First-principles data

a Pourbaix diagram (r2SCAN, with tabulated energies of ions and oxides) predicts that cubic Sc₂Ca₃Si₃O₁₂ in Ia3̄d (pH: 14, window: concentration) has a driving force to decompose in water at pH 14 and 1 V of 0.00 eV per atom, a share of its atoms other than O and H that dissolve or leave as gas at pH 14 and 1 V of 0.0 %, a volume of the solids with oxygen that it turns into at pH 14 and 1 V, over its own of 0.0 and a log10 of its solubility in mol/kg at pH 14 and 1 V of -6.6.